First-principles data

Compound  Symmetry  System  observed  Theory  V/N [Å³ per atom]
Rb4SSe  P4/mmm  (001) in-plane biaxial strain of +1%  -  PET-MAD-S 1.6+D3(BJ) (machine-learned potential)  40.5
CuSi2  Fm-3m  -  -  AM05  14.5
InAl3PSb3  R3m  uniaxial [11-20] strain of -1%  -  PBEsol  28.0
GaAl3P3As  Pmm2  -  -  PET-OMAD-S (machine-learned potential)  21.0
platinum digermanide (PtGe2)  Pnnm  -  volume = 17.39 Å³/atom (diffraction)  r2SCAN  17.7
Ta2Nb2AsP3  Cm  -  -  PBEsol  15.9
Ti3Ru4Cu  Pmmm  -  -  MACE-MPA-0 (machine-learned potential)  14.2
Zn6Te5O  P31m  -  -  PET-MAD-S 1.6 (machine-learned potential)  24.8